Simulation summary

Q: What does MACE-MPA-0 (machine-learned potential) give for GaSiSnY (P4/mmm, #123)?
A: The volume is 21.3 Å³/atom.

Q: What does PBEsol give for Ba3Ir4SrTa4 (I4mm, #107)?
A: The volume is 25.9 Å³/atom.

Task: estimate the PET-OMat-S (machine-learned potential) result for Co9FePt2 (P3m1, #156).
Answer: volume 11.9 Å³/atom

Q: What does PBEsol give for Al3B2Sb5 (I-4m2)?
A: The volume is 24.4 Å³/atom.

Q: What does PBEsol give for PdNi3B2 (Fmm2) (+2% uniaxial strain along [100])?
A: The volume is 9.4 Å³/atom.

Task: estimate the MACE-MPA-0 (machine-learned potential) result for MoNbW5 (Cm, #8) (under biaxial strain of -1.5% in the (001) plane).
Answer: volume 16.1 Å³/atom

Q: What does PBEsol give for BiIn2Sr2 (Cmmm, #65)?
A: The volume is 31.2 Å³/atom.

Q: What does HSE06 give for AgAuBr6Li8 (Immm, #71)?
A: The volume is 20.6 Å³/atom.

Q: What does PET-MAD-S 1.6 (machine-learned potential) give for MoN6TaW4 (P-6m2, #187) (under biaxial strain of -1.5% in the (11-20) plane)?
A: The volume is 10.1 Å³/atom.

Task: estimate the r2SCAN result for Nb2Ru3Ti2W (P4mm, #99) (ordered, space group P4mm, 17% unlike pairs).
Answer: volume 15.4 Å³/atom

Task: estimate the BEEF-vdW result for CsBiCl6 (R-3m).
Answer: volume 37.5 Å³/atom

Q: What does r2SCAN give for Li3NbS2Se2 (Cc, #9) (ordered, space group Cc, 67% unlike pairs)?
A: The volume is 29.0 Å³/atom.

Q: What does rev-vdW-DF2 give for AuSb2Te4 (P3m1, #156)?
A: The volume is 31.3 Å³/atom.

Task: estimate the PBEsol result for AgCo8NiPt2 (P2/m, #10) (uniaxial strain ε = -1% along [010]).
Answer: volume 11.8 Å³/atom

In experiments on CrN (Fm-3m), the volume is 8.92 Å³/atom (diffraction).
Task: estimate the r2SCAN result for CrN (P63/mmc, #194).
Answer: volume 8.0 Å³/atom

Q: What does HSE06 give for CaHfSe3 (Amm2, #38)?
A: The volume is 28.4 Å³/atom.

Task: estimate the HISS result for AlCu8 (I4/mmm, #139).
Answer: volume 12.2 Å³/atom

Task: estimate the PBEsol result for Au5Cu3 (I4mm, #107) (under 2 GPa pressure).
Answer: volume 14.8 Å³/atom

Q: What does PET-OMat-S (machine-learned potential) give for CsLaS2 (R-3m, #166) (under biaxial strain of -0.8% in the (11-20) plane)?
A: The volume is 32.7 Å³/atom.

Q: What does PBEsol give for Sr2TaO4 (I4/mmm)?
A: The volume is 14.4 Å³/atom.

Q: What does MACE-MPA-0 (machine-learned potential) give for Ag3Cu4Pt (Pmm2, #25) (under biaxial strain of +0.5% in the (100) plane)?
A: The volume is 14.8 Å³/atom.

Q: What does PBEsol give for Au3NbTe4 (P-42m, #111)?
A: The volume is 27.0 Å³/atom.

Q: What does SevenNet-0 (machine-learned potential) give for CoMoNbRu (F-43m, #216) (uniaxial strain ε = +1.2% along [111])?
A: The volume is 14.7 Å³/atom.

Q: What does PET-OMat-S (machine-learned potential) give for Cd5Sc4Ti (P4/mmm, #123)?
A: The volume is 21.6 Å³/atom.